Simulation summary

Formula, Symmetry, System, Functional, Remark, Atomic volume [Å³/atom], expt.
orthorhombic TaW₃, No. 65, -, DFT (PBEsol), -, 16.1, -
zinc-blende CdS, F-43m, +1.5% uniaxial strain along [001], DFT (PBEsol), -, 24.9, unstrained CdS (F-43m): volume = 24.81 Å³/atom (diffraction)
SrBaRhO4, I4mm, -, DFT (PBEsol), -, 14.3, -
monoclinic Ta₃NiSi₄, No. 6, -4.5% (001) biaxial strain, DFT (PBEsol), -, 14.2, -
hexagonal LaCl3, P63/m, -, revPBE+D3, -, 26.5, -
rhombohedral InAl₃As₄, No. 160, -, GFN1-xTB (tight binding), -, 22.7, -
tetragonal Ca₂TiSnO₆, No. 123, -, MACE-MPA-0 (machine-learned potential), -, 12.6, -
GaVGe2, R3m, -, PBE+D3(BJ), -, 16.3, -
orthorhombic KCuInS₃, No. 44, -, revPBE+D3(BJ), -, 20.7, -
cotunnite (PbCl2), Pnma, +1.6% uniaxial strain along [100], SevenNet-l3i5 (machine-learned potential), -, 28.4, unstrained PbCl2 (Pnma): volume = 25.91 Å³/atom (diffraction)
rock-salt AgCl, Fm-3m, -1% biaxial strain in the (111) plane, PBE+D3(BJ), -, 21.1, unstrained AgCl (Fm-3m): volume = 21.33 Å³/atom (diffraction)
cubic FePt, No. 221, -, DFT (PBE), not the ground state, 14.3, FePt (P4/mmm): volume = 13.70 Å³/atom (diffraction)
hcp Mo, -, -, PET-MAD-S 1.6 (machine-learned potential), -, 16.0, Mo (Im-3m): volume = 15.57 Å³/atom (diffraction)
ZrMoN2, P-3m1, P-3m1 order with 25% unlike pairs, DFT (PBEsol), -, 10.8, -
Ni2InSb, Fm-3m, at 2 GPa, DFT (PBE), -, 16.2, -
orthorhombic NbVO₄, No. 65, +0.75% (001) biaxial strain, DFT (PBEsol), not the ground state, 10.8, -